compound  space group  measured  theory  volume [Å³ per atom]
CsSnAs  P6₃mc  -  optB86b-vdW  36
FeScO3  Pnma  -  r2SCAN+U  11
Fr₂CdNiF₆  R3̄m  -  r2SCAN+U  18
Fe2NiIrPt  Cm  -  r2SCAN  13
SrFeGe  P2₁/m  -  r2SCAN  25
cubic perovskite CsCdBr₃  -  volume 30.28 Å³/atom (diffraction)  r2SCAN  34
CaNiSi₃  I4mm  -  r2SCAN  16
Zr₂Ag  I4/mmm  volume 21.08 Å³/atom (diffraction)  r2SCAN  21
Mn2Os2Al  I4/mmm  -  r2SCAN  14
FeF₂  C2/m  FeF2 (P42/mnm): volume 12.16 Å³/atom (diffraction)  PBE+U  13
Cs₂CuF₄  I4/mmm  -  r2SCAN  19
CaZrAsN  P4/nmm  -  r2SCAN  19
HfIr3B2  P6/mmm  -  PBE  13
TmRhIn  P6̄2m  volume 20.44 Å³/atom (diffraction)  PBE  21
AgMg₂AlS₄  Pmn2₁  -  r2SCAN  22
Sr4As2O  I4/mmm  -  HSE06  27
BaIrGe₃  I4mm  -  r2SCAN  21
Y4AsP2  P2/m  -  PBE  26
ZnBe₂MoN₄  P2₁  -  r2SCAN  10
Zr₂InN  P6₃/mmc  -  r2SCAN  17
LaRhAs  P6₃/mmc  LaRhAs (I41md): volume 21.84 Å³/atom (diffraction)  r2SCAN  22
KSi₂O₄Br  C2/m  -  r2SCAN+rVV10  21
LiMnCl₃  P6₃22  -  r2SCAN+U  20
Ca2H3Br  P-3m1  -  r2SCAN+rVV10  15